* Ba5Ga2Bi5 (space group C2/m), (110) surface, 4.5 Å film: HISS work function 2.98 eV
* HfZrS2Se2 (space group Pm, monoclinic): HSE06+D3(BJ) calculated smallest valence-to-conduction band gap at the same k-point 1.485 eV, hole eff. mass (directional harmonic avg.) 0.323 m₀
* La6Ag3Au (space group Amm2, orthorhombic): BEEF-vdW average DOS within approximately ±0.4 eV of the Fermi level 1.311 states/eV per atom, energy relative to the composition-weighted average of La3Au2 and La3Ag2 in their I4/mmm forms -0.627 meV/atom
* SrCuZnGe2, slab model of the (100) surface, ~9 Å thick, indexed on the ordered crystal's axes, outermost Zn replaced by Ag: hybrid DFT (HSE06) calculated band gap 0.00 eV
* Hf2TaSe4Te2 (space group P3m1, trigonal), S-for-Te substitution (STe) (next to 3 Hf), 1 in every 8 substituted: r2SCAN+D3(BJ) lattice parameter a 3.717 Å, c-axis length 19.26 Å, average nearest-neighbor distance at the 3-coordinate dopant site 2.524 Å, change in average atomic volume -0.902 %
* Hf3Zr3FeBi2 (space group P-62m, hexagonal): HSE03 elastic tensor component C33 183.3 GPa, elastic tensor component C44 89.18 GPa, Poisson's ratio (Hill) 0.263
* Mg2SnGeN4 (space group Pmn21, orthorhombic): mTASK calculated largest spacing between adjacent energy levels near the Fermi level 2.709 eV, calculated HOMO-LUMO gap 2.709 eV
* Nb2Pt9Al (space group P4/mmm, tetragonal), neutral Pt monovacancy (VPt) (site 1 of 4), 24-atom cell, μ_i = μ_i(pure element): hybrid DFT (HSE06) (remark: doubtful: it includes the strain energy of another functional's geometry) formation enthalpy 1.69 eV
* HfTaGaC (space group P-3m1, trigonal), In-for-Ga substitution (InGa), 1 in every 8 substituted: DFT (r2SCAN) lattice parameter a 3.200 Å, c-axis length 13.81 Å, average nearest-neighbor distance at the 12-coordinate dopant site 3.071 Å, change in average atomic volume 1.203 %
* U2N2Te (space group P-3m1), neutral U vacancy, 30-atom cell, from the pure elements: DFT (PBEsol) formation enthalpy 3.24 eV
* ordered InP0.4As0.6 (100) (space group C2, monoclinic), thickness t = 14.2 Å: DFT (r2SCAN) calculated smallest valence-to-conduction band gap at the same k-point 1.027 eV [expt.: InP0.4As0.6 (alloy, F-43m): band gap 0.79 eV (film, 77 K, photoluminescence)]
* SnZnSSe (space group P3m1, trigonal), atomically thin sheet, 1L: HISS (remark: doubtful) E_vac − E_CBM 3.76 eV
* Ba3Cu2O5, slab model of the (010) surface, ~8 Å thick, indexed on the ordered crystal's axes, outermost Ba replaced by Sr: DFT (PBEsol) (remark: doubtful) work function 3.24 eV
* MnGaAl2 (space group I4/mmm, tetragonal): SOGGA calculated band gap 0.00 eV
* TlCuS (space group P4/nmm, tetragonal): r2SCAN+rVV10 volume 20.5 Å³/atom
* 1T-NbTe2 (space group P-3m1), Sn substituting for Te, 12.5% Sn: r2SCAN+D3(BJ) lattice parameter a 3.667 Å, c-axis length 6.597 Å, average nearest-neighbor distance at the 3-coordinate dopant site 2.889 Å, change in average atomic volume -4.936 %
* GeSiN2O (space group Cc, monoclinic): MACE-MPA-0 (machine-learned potential) formation energy -1.19 eV atom⁻¹
* Ba8Sn3GeP8 (space group P1): hybrid DFT (HSE06) calculated band gap 0.88 eV
* Pt2Cu4Al9 (space group R3, rhombohedral): DFT (r2SCAN) lattice parameter a 7.226 Å, c-axis length 15.04 Å
* rubidium copper trifluoride (RbCuF3), slab model of the (100) surface, ~12 Å thick, outermost F replaced by Cl: DFT (LDA) work function 6.90 eV
* La2ZrPd9 (space group P4/mmm, tetragonal), neutral Zr antisite on the La site (ZrLa), 24 atoms per supercell: r2SCAN+rVV10 average DOS within approximately ±0.4 eV of the Fermi level 0.168 states/eV per atom
* Sn7SiGe8 (space group Cm), neutral Ge vacancy (site 5 of 8), 48-atom cell: DFT (r2SCAN) largest host-atom relaxation distance 1.896 Å
* Y3AlO6 (space group R-3), neutral Al-on-Y antisite, 40-atom cell: HSE12 calculated largest spacing between adjacent energy levels near the Fermi level 6.313 eV, calculated HOMO-LUMO gap 6.313 eV
* TiRuRhIn (space group F-43m), (110) surface, 6.6 Å film: r2SCAN+SOC work function 4.35 eV
* HfNbSn2S8 (space group P3m1), Bi substituting for Sn (site 2 of 2), 1 in 6: rVV10 ΔE_sub 1.20 eV
* HfPdCu (space group P4/nmm), neutral H interstitial, 24-atom cell: hybrid DFT (HSE06) average DOS within approximately ±0.4 eV of the Fermi level 0.228 states/eV per atom
* RhPtNiGa (110) (space group F-43m, cubic), thickness t = 8.4 Å: N12 average DOS within approximately ±0.2 eV of the Fermi level 1.149 states/eV per atom, spin polarization around the Fermi energy -49.72 %, highest spin moment of any atom 0.572 μB
* La2PdSb2 (space group P63mc, hexagonal), neutral La monovacancy (VLa) (site 1 of 2), 40-atom cell, μ_i = μ_i(pure element): hybrid DFT (HSE06) (remark: doubtful: it includes the strain energy of another functional's geometry) formation enthalpy 5.30 eV
* Cu2HfS3 (010) (space group P21/m, monoclinic), thickness t = 5.5 Å: HISS calculated smallest valence-to-conduction band gap at the same k-point 1.456 eV
* Sc2CrF8 (space group C2/m), (110) surface, 15.3 Å film: DFT (r2SCAN) highest spin moment of any atom 3.277 μB
* molybdenum diphosphide (MoP2) (space group Cmc21, orthorhombic), Ce-for-Mo substitution (CeMo), 1 in every 12 substituted: DFT (PBEsol) average DOS within approximately ±0.4 eV of the Fermi level 0.314 states/eV per atom
* Bi3Se4 (space group R-3m, rhombohedral): r2SCAN+rVV10 average DOS within approximately ±0.4 eV of the Fermi level 0.355 states/eV per atom